| Formula | Space group | System | Method | Calculated E_g [eV] | experiment |
|---|---|---|---|---|---|
| BP | P-6m2, no. 187 | - | HSE06 | 1.07 | BP (F-43m): band gap = 2.0 eV (300 K) |
| half-Heusler PdSnTi | F-43m, no. 216 | - | GLLB-SC | 0.57 | - |
| CuAu-type BiNa | - | - | r2SCAN | 0.00 | band gap = 0 eV (a metal, no gap) |
| alpha-Sn | Fd-3m, no. 227 | +0.8% biaxial strain in the (110) plane | PBEsol | 0.00 | unstrained Sn (α (gray tin), Fd-3m): band gap = 0.0 eV (zero-gap) |